ordered In₀.₂Ga₀.₈Sb(100) surface [I-4, tetragonal], 4.9 Å film
functional: HISS+SOC
theoretical smallest valence-to-conduction band gap at the same k-point: 0.877 eV

Rb-Na-Bi compound RbNa₂Bi [Pmmn, orthorhombic]
functional: HISS
theoretical smallest valence-to-conduction band gap at the same k-point: 0.482 eV

ordered Sn₀.₂₅Si₀.₂₅Ge₀.₅(10-10) surface [P-3m1, trigonal], 10.7 Å film, hydrogen-capped
functional: HSE06 hybrid DFT
theoretical smallest valence-to-conduction band gap at the same k-point: 0.903 eV

Fr2HgF2Cl2 [I4/mmm], (100) surface, 9.9 Å film
functional: HISS
theoretical smallest valence-to-conduction band gap at the same k-point: 4.978 eV

Li₂BaSiTe₄ [I-42m, tetragonal]
functional: HSE06 hybrid DFT
theoretical smallest valence-to-conduction band gap at the same k-point: 1.414 eV

La₆PAs₅ [C2/m, monoclinic]
functional: HSE06 hybrid DFT
remark: doubtful: the gap is so narrow that the bands may be crossed or inverted
theoretical smallest valence-to-conduction band gap at the same k-point: 0.512 eV

thallium indium fluoride TlInF₃ [I4/mmm, tetragonal], (100) slab, 8.6 Å film
functional: HSE06 hybrid DFT
theoretical smallest valence-to-conduction band gap at the same k-point: 3.934 eV

lead tin selenide Pb₃Sn₂Se₅ [R-3m, rhombohedral]
functional: SCAN
theoretical smallest valence-to-conduction band gap at the same k-point: 0.164 eV

In2Al3P3Sb2 [R3m], (11-20) surface, 8.3 Å film
functional: HISS
theoretical smallest valence-to-conduction band gap at the same k-point: 2.019 eV

Pt3SeS5 [Cm], sheet, 1 layer
functional: r²SCAN+rVV10
theoretical smallest valence-to-conduction band gap at the same k-point: 2.026 eV

cadmium arsenide CdAs₂ [P2₁/c, monoclinic], (001) slab, 4.1 Å film
functional: HSEsol
theoretical smallest valence-to-conduction band gap at the same k-point: 1.244 eV

LiMgCl₂Br(100) surface [P2₁/m, monoclinic], 12.5 Å film
functional: HSE06 hybrid DFT
theoretical smallest valence-to-conduction band gap at the same k-point: 5.919 eV

silver chloride AgCl [P4₂/mnm, tetragonal], (100) slab, 14.1 Å film
functional: HSE06 hybrid DFT
theoretical smallest valence-to-conduction band gap at the same k-point: 2.458 eV
experimental value: bulk AgCl (Fm-3m): smallest direct gap = 5.15 eV

TiSiC₂(11-20) surface [R3m, rhombohedral], 6.3 Å film
functional: HSE06 hybrid DFT
remark: doubtful: the cells may differ in a second way, such as a distortion that only some of them made, so their differences needn't come from the stated change
theoretical smallest valence-to-conduction band gap at the same k-point: 1.217 eV

Pb2SnSeTe2 [P3m1], (11-20) surface, 11.1 Å film
functional: HISS+SOC
theoretical smallest valence-to-conduction band gap at the same k-point: 1.050 eV

potassium thorium oxide K₄ThO₄ [C2/m, monoclinic], (010) slab, 3.7 Å film
functional: HSE06 hybrid DFT
theoretical smallest valence-to-conduction band gap at the same k-point: 2.111 eV

calcium lanthanum silver telluride CaLaAgTe₃ [P2₁/m, monoclinic], (110) slab, 7.7 Å film
functional: HSE12s
theoretical smallest valence-to-conduction band gap at the same k-point: 1.651 eV

indium aluminum oxide InAlO₃ [Pnma, orthorhombic], (100) slab, 7.9 Å film
functional: HSE06 hybrid DFT
theoretical smallest valence-to-conduction band gap at the same k-point: 3.248 eV

Sc₄CSn₂(001) surface [I4/mmm, tetragonal], 7.4 Å film
functional: HSE06 hybrid DFT
theoretical smallest valence-to-conduction band gap at the same k-point: 0.549 eV

In₂B₂As₃Sb(010) surface [Cm, monoclinic], 9.3 Å film
functional: HSEsol
theoretical smallest valence-to-conduction band gap at the same k-point: 0.911 eV

Pb₄SnSSe₄ [R3m, rhombohedral]
functional: revTPSS
theoretical smallest valence-to-conduction band gap at the same k-point: 0.175 eV

ZnP2 [Pna21], (100) surface, 18.4 Å film
functional: HISS
theoretical smallest valence-to-conduction band gap at the same k-point: 2.677 eV
experimental value: bulk ZnP2 (P41212): smallest direct gap = 2.46 eV (optical spectra)

MgSn2As2, (11-20) film, about 8 Å thick (on the ordered crystal's own axes), with Ge for the outermost Sn
functional: HSE06 hybrid DFT
theoretical smallest valence-to-conduction band gap at the same k-point: 0.353 eV

Mg3BN3 [P63/m], (0001) surface, 8.9 Å film
functional: DFT (PBEsol)
theoretical smallest valence-to-conduction band gap at the same k-point: 2.075 eV